Crystal  Symmetry  Case  Theory  Remark  Result  experiment
rhombohedral Li₂BiNbO₆  R3  +2% biaxial strain in the (10-10) plane  DFT-PBE  -  calculated band gap 1.2 eV  -
trigonal AgCuCl₂  P3m1  +3.6% biaxial strain in the (0001) plane  GW (G0W0@PBE)  -  calculated band gap 1.2 eV  -
wurtzite InSb  P63mc  -  DFT-PBE  -  volume 37 Å³/atom  InSb (F-43m): volume 33.85 Å³/atom (diffraction)
monoclinic Ga₃Al₂P₂Sb₃  Cm  -  r²SCAN+rVV10  doubtful: it includes the strain energy of another functional's geometry  energy of formation -0.3 eV/atom  -
tetragonal ZrSiO₄  P4/nbm  -  GW (G0W0@PBE)  -  calculated smallest direct gap 5.195 eV  -
TaAsCl  -  2D sheet, +3.2% uniaxial strain along a shortest lattice vector, other dimensions held  PET-MAD-S 1.6 (machine-learned potential)  -  energy relative to the unstrained cell 5.206 meV/atom; uniaxial stress, positive in tension 1.539 N/m  -
Au3Ag2Sn  C2/m  -1% biaxial strain in the (001) plane  DFT-PBE  -  density of states within about 0.2 eV of the Fermi level 0.226 states/eV per atom  -
CsMo2O6  Fd-3m  -  PET-OMat-S (machine-learned potential)  without LO-TO splitting  top optical phonon 502 cm-1  -
Mg2Cd2Se3Te  P3m1  +1.2% biaxial strain in the (0001) plane  DFT-PBE  -  lowest optical phonon at the zone centre (negative if imaginary) 30.01 cm⁻¹  -
trigonal Cd₄SSeTe₂  P3m1  -  PET-OMat-S (machine-learned potential)  -  shear modulus (Hill average) 14.28 GPa; Young's modulus (Hill average) 38.29 GPa; elastic constant C11 59.96 GPa; elastic constant C12 32.23 GPa; elastic constant C13 27.18 GPa; elastic constant C33 67.92 GPa  -
AlOCl  Pmmn  +2% uniaxial strain along [100]  GW (G0W0@PBE)  -  calculated smallest direct gap 8.562 eV  -
kutnahorite (CaMnC₂O₆)  -  on the lattice of CaMgC2O6  DFT (r2SCAN)  -  net moment 0.5 μB/atom  -
tetragonal Sr₂SnTiO₆  P4/mmm  -  DFT-PBE  -  calculated smallest direct gap 2.947 eV  -
tetragonal Nb₂CN  P4/mmm  +1.5% uniaxial strain along [100]  PET-OMat-S (machine-learned potential)  -  energy relative to the unstrained cell 2.100 meV/atom; uniaxial stress, positive in tension 4.026 GPa  -
trirutile MgTa₂O₆  -  +1.2% uniaxial strain along [001]  DFT-PBEsol  -  mean transverse strain -0.350 %  -
monoclinic ZrNbTi₂Ge₂Si₆  C2  -  DFT (LDA)  -  density of states within about 0.4 eV of the Fermi level 0.292 states/eV per atom  -
tetragonal MgLu₂O₄  I4/mmm  -  DFT-PBEsol  -  mean electron mass 0.33 m_e  -
tetragonal Sr₂HfRuO₆  I4/m  -  DFT-PBEsol  -  density of states within about 0.2 eV of the Fermi level 0.267 states/eV per atom; spin polarisation near the Fermi level -94.65 %  -
orthorhombic GeCr₂O₄  I2₁2₁2₁  -  PBE+U  -  net moment 0.0 μB/atom  -
Ta3Nb2N5  Amm2  -  DFT (r2SCAN)  -  longest distance from Nb to its first shell of neighbours 2.251 Å  -
rhombohedral IrCo  R3̄m  -  DFT (LDA)  -  volume 12 Å³/atom  -
tetragonal MgHfO₃  P4mm  -  DFT (r2SCAN)  -  volume 14 Å³/atom  -
zircon-type LuVO4  I41/amd  +4.5% uniaxial strain along [001]  DFT-PBE  -  mean electron mass 1.19 m_e  -
trigonal Ti₂MoCN₂  P3̄m1  +2.4% uniaxial strain along [1-100]  DFT (r2SCAN)  -  volume 10 Å³/atom  -